Calculated properties

ordered Ge0.5Si0.5P(010) slab (Cm), film thickness 3.5 Å by DFT-LDA -> electron affinity 4.57 eV
B2 CoFe(110) slab, film thickness 11.9 Å by DFT-LDA (remark: doubtful: it includes the strain energy of another functional's geometry) -> surface energy 3.10 J/m2
titanium iridium oxide (TiIrO4) (Cmmm), (100) surface, film thickness 12.7 Å by r2SCAN+D3(BJ)-ATM -> work function 5.99 eV
BiSbSe2Te, arsenic substitutional on selenium (next to 1 Bi and 2 Sb) in a sheet, substitution level 1/8 by DFT-LDA -> lattice constant a 4.071 Å, lattice constant b 7.095 Å, height between the outermost atoms 7.266 Å, mean distance from the doped site to its 3 nearest neighbours 2.762 Å, change in area per atom -1.137 %
wurtzite indium antimonide(11-20) slab, film thickness 4.7 Å by PBE+D3 -> electron affinity 3.57 eV; vs measured: InSb (F-43m): electron affinity 4.59 eV (300 K)
ordered GaAl0.5In0.5O3 (R3) by SevenNet-l3i5 (machine-learned potential) -> transverse speed of sound in a polycrystal 3.753 km/s, elastic Debye temperature 572.0 K
molybdenum tin sulfide (MoSn2S6) (C2/m) by rev-vdW-DF2 -> volume 21.5 Å³/atom
Al2Ru (Fm-3m) by DFT-LDA -> formation energy -0.32 eV/atom
ilmenite cadmium metastannate(0001) slab (R-3), film thickness 14.8 Å by DFT-LDA -> electron affinity 5.15 eV
chromium(III) oxychloride, 2D sheet by PBE+U -> largest spin moment on one atom 2.934 μB
titanium germanide (TiGe) (P6_3/mmc), (0001) surface, film thickness 7.6 Å by GGA-PBEsol -> ionization energy 4.65 eV
molybdite (molybdenum(VI) oxide), 2D sheet, 1 monolayer by GLLB-SC -> mean electron effective mass 0.69 m_e
calcium lanthanum aluminum oxide (CaLaAlO4) (I4mm), (100) surface, film thickness 7.4 Å by r²SCAN -> surface energy 1.36 J/m2
hexagonal FeTe (P63/mmc) by GGA-PBEsol -> volume 17.8 Å³/atom; vs measured: volume 17.67 Å³/atom (diffraction)
indium aluminum oxide (InAlO3) (P6_3/mmc), (10-10) surface, film thickness 11.3 Å by r2SCAN+rVV10 -> surface energy 1.38 J/m2
ordered Hf0.5Zr0.5O2(110) slab (I4_1/a), film thickness 5.4 Å by PBE0@PBE -> calculated band gap 5.49 eV
ilmenite lithium niobate, neutral niobium on the lithium site, supercell of 40 atoms by GGA-PBEsol -> calculated widest gap near the Fermi level 2.756 eV, calculated gap between filled and empty levels 0.000 eV; vs measured: undoped LiNbO3 (R3c): band gap 4.19 eV (ultraviolet reflectivity)
ordered LiAl0.5Ga0.5O2 (Pc) by HSE06@PBE -> calculated band gap 5.99 eV
ordered Sb2Se0.5Te2.5 (P2/m), 2D sheet, 2 ML by RPBE+D3 -> electron affinity 4.00 eV
silver lithium sulfide (AgLiS) (Cmcm), (100) surface, film thickness 4.5 Å by PBE+D3 -> calculated smallest direct gap 2.497 eV
W3SeS5, sheet by SCAN (remark: doubtful: the cell and its end members may not have kept one structure) -> energy of mixing from WS2 and WSe2 as such sheets 0.162 meV/atom
gallium aluminum nitride (Ga2AlN3) (Imm2), (010) surface, film thickness 9.5 Å by revPBE (remark: doubtful: it includes the strain energy of another functional's geometry) -> surface energy 1.72 J/m2
ordered Cd0.5Zn0.5O(11-20) slab (P3m1), film thickness 6.9 Å by GGA-PBEsol -> calculated smallest direct gap 0.901 eV
ordered Ga0.5Al0.5P0.25As0.75(11-20) slab (R3m), film thickness 3.9 Å by MACE-MPA-0 (machine-learned potential) -> surface energy 0.60 J/m2
magnesium mercury zinc sulfide (MgHg2Zn3S6) (Cm), cadmium substitutional on zinc (site 3 of 3), substitution level 1/6 by GGA-PBE -> substitution energy 0.39 eV
scandium yttrium indium oxide (Sc2YInO6) (R3), neutral native indium interstitial, supercell of 40 atoms by DFT-LDA -> net spin moment of the cell 1 μB, largest spin moment on one atom 0.221 μB
LiBiCl2Br2 (Cmmm), 2D sheet, 3 ML by PBE0@PBE -> calculated smallest direct gap 4.470 eV
calcium magnesium fluoride (CaMgF4) (P4/mmm), silicon substitutional on calcium, substitution level 1/4 by HSE06@PBE -> calculated widest gap near the Fermi level 5.767 eV, calculated gap between filled and empty levels 5.767 eV
LiGaGe-type lithium zinc antimonide(10-10) slab, film thickness 11.6 Å by GGA-PBE -> mean distance to the nearest neighbour 2.657 Å, distance between the film's outermost nuclei 10.57 Å, shortest distance between two atoms 2.524 Å
Ga6P3Sb2As (C2), (100) surface, 6.1 Å film by PBE+D3(BJ) -> calculated smallest direct gap 0.507 eV
Sc3BiO6 (R3) by GGA-PBE -> calculated widest gap near the Fermi level 3.091 eV, calculated gap between filled and empty levels 3.091 eV
marcasite-type iron diselenide, sulfur substitutional on selenium, substitution level 1/16 by GGA-PBE (remark: doubtful: it includes the strain energy of another functional's geometry) -> substitution energy -0.46 eV